With rVV10, we obtain for HfSn2O6 (R-3) (at 2 GPa) a V/N of 13 Å³ per atom. With PBEsol, we obtain for SrAgSCl (No. 129) a V/N of 22 Å³ per atom. Calculations on A15 Ta3Au (Pm-3n) (+0.5% uniaxial strain along [001]) with r²SCAN yield a V/N of 18 Å³ per atom. Experimentally, unstrained Ta3Au (Pm-3n) has a volume of 17.78 Å³/atom (diffraction). With r2SCAN+D4, we obtain for CdSiN2 (I-42d) (+2.4% biaxial strain in the (001) plane) a V/N of 12 Å³ per atom.